First-principles data

Within HSE06 hybrid DFT, Mo1 Ta2 W2 (I4mm) is found to have a lowest zone-center optical phonon frequency (negative if imaginary) of 94.76 cm-1. wolframite-type scandium niobate (+2% [001] uniaxial strain) was studied in HSE06 hybrid DFT, where its cell volume per atom equals 11.7 Å3/atom. MgHgO2 (R-3m) (-1.2% uniaxial strain along [0001]) was studied in rev-vdW-DF2, where its strain energy per atom equals 2.368 meV per atom and its stress along the uniaxial loading direction (positive for tension) equals -4.506 GPa. ordered Mg₀.₄Hg₀.₂Zn₀.₄O (R3m) (at a pressure of 12 GPa) was studied in HSEsol, where its calculated E_g equals 1.15 eV. Within r2SCAN meta-GGA, Bi1 Ca1 O3 (R3) is found to have a formation energy from the elements of -2.02 eV atom⁻¹. Ca3Sb2S4Te2 (R-3m) (+1.5% biaxial strain in the (0001) plane) was studied in r2SCAN+D3(BJ) (remark: without LO-TO splitting), where its highest-frequency Γ mode without LO–TO splitting equals 309 cm-1. Within HSE06 hybrid DFT, Cu2 Pd1 Zn3 (P4/mmm) is found to have a calculated E_g of 0.00 eV. Within PET-MAD-S 1.6 (machine-learned potential), Y3Sc3AuSi2 (P-62m) is found to have a bulk modulus K of 78 GPa. C1 Mo2 N1 Ta2 (Pm) was studied in BLYP, where its density of states N(E) averaged over approximately E_F ± 0.2 eV equals 0.451 states/eV per atom. H6 La1 Na1 Ru1 (F-43m) (+6.75% [001]/[110] shear strain) was studied in HSE06 hybrid DFT, where its calculated min. direct gap equals 3.854 eV. Within HSE06 hybrid DFT, LaTe₂ (lanthanum ditelluride) (C2/m) (+1.5% [100] uniaxial strain) is found to have a calculated E_g of 1.00 eV. Mo1 Sc2 Zn1 (P4/mmm) was studied in MACE-MPA-0 (machine-learned potential) (remark: without LO-TO splitting), where its highest-frequency Γ mode without LO–TO splitting equals 210 cm-1. C1 N4 Sn2 (Aea2) (uniaxial ε_[001] = +2.4%, ε_⊥ = 0) was studied in BLYP, where its strain energy per atom equals 2.837 meV per atom and its stress along the uniaxial loading direction (positive for tension) equals 1.878 GPa. Within HSE06 hybrid DFT, As1 Pd2 Si1 Sr1 (I4mm) is found to have a formation energy from the elements of -0.90 eV atom⁻¹. Li2 Na2 O4 Pt1 (C2/m) was studied in HSE06 hybrid DFT, where its calculated E_g equals 3.31 eV. Within r2SCAN meta-GGA, CdMgS2 (Pmn21) (+1.2% uniaxial strain along [001]) is found to have a lattice parameter a of 4.060 Å, a unit-cell edge length b of 8.114 Å, a cell length c of 5.834 Å, a density ρ of 3.471 g/cc, an average distance from each atom to its closest neighbor of 2.473 Å and a shortest bond length from S to its first coordination sphere of 2.447 Å. Cd1 Cs1 Li1 S2 (P3m1) was studied in HSE06 hybrid DFT, where its calculated min. direct gap equals 2.488 eV. Ge2 Ni1 Pd1 (Pmc2₁) was studied in r2SCAN meta-GGA, where its electron-phonon mass enhancement parameter λ equals 0.278 and its electron mean free path at room temperature equals 10.55 nm. Within HSE06+BSE, Al1 B2 N3 (P3m1) (-0.5% [11-20] uniaxial strain) is found to have a n at 589 nm including e–h interaction of 2.259. As2 Ga6 In1 P5 (R3m) (uniaxial ε_[11-20] = -2.25%, ε_⊥ = 0) was studied in r2SCAN meta-GGA, where its strain energy per atom equals 5.432 meV per atom and its stress along the uniaxial loading direction (positive for tension) equals -3.640 GPa. Ge2 Ta3 Zr1 (I4mm) was studied in GGA-PBEsol, where its cell volume per atom equals 17.5 Å3/atom. Within r2SCAN+rVV10, Nb2 Rh3 Ta1 (P4/mmm) is found to have a cell volume per atom of 15.5 Å3/atom. Within DFT-LDA, F1 Nb1 O3 Rb2 (I4mm) is found to have a directional harmonic mean hole mass ⟨1/m_h*⟩⁻¹ of 1.656 m_e. Ag1 Cu4 (I4/m) was studied in HSE06 hybrid DFT, where its cell volume per atom equals 13.2 Å3/atom. In experiments on WSe2 (P63/mmc), the thermal conductivity is 2 W/(m K) (along c, bulk). Within r2SCAN+D3(BJ), 2H-tungsten diselenide (remark: doubtful) is found to have a lattice thermal conductivity in the c direction at room temperature of 3.044 W m⁻¹ K⁻¹. S5 Se1 Ti3 (R3) was studied in rVV10, where its bulk modulus K equals 41 GPa. Within r2SCAN meta-GGA, BaMgCuAs2 (I-4m2) is found to have a lattice parameter a of 4.216 Å, a cell length c of 12.98 Å, a density ρ of 5.397 g/cc and an average distance from each atom to its closest neighbor of 2.753 Å. As measured, PbZrO3 (Pbam) has a static permittivity of 80 (ceramic, 298 K). rhombohedral lead zirconate (R3m) was studied in r2SCAN meta-GGA (remark: doubtful: two programs disagree under PBEsol), where its total (electronic + ionic) dielectric constant equals 41.5. Measurements on NbSi2 (P6222) find a volume of 14.60 Å³/atom (diffraction). NbSi2 (Cmcm) was studied in r2SCAN+SOC, where its cell volume per atom equals 15.0 Å3/atom. Within PET-OMat-S (machine-learned potential), Mo1 Ta2 Zr1 (P4/mmm) is found to have a lowest zone-center optical phonon frequency (negative if imaginary) of 79.12 cm-1. Within MACE-MPA-0 (machine-learned potential), V2TaC2 (C2/c) is found to have a cell volume per atom of 11.1 Å3/atom. Within DFT-LDA, Ca1 La1 Mg2 (Fm-3m) is found to have a density of states N(E) averaged over approximately E_F ± 0.2 eV of 0.973 states/eV per atom and an average electron speed at the Fermi level of 3.338 10⁵ m/s.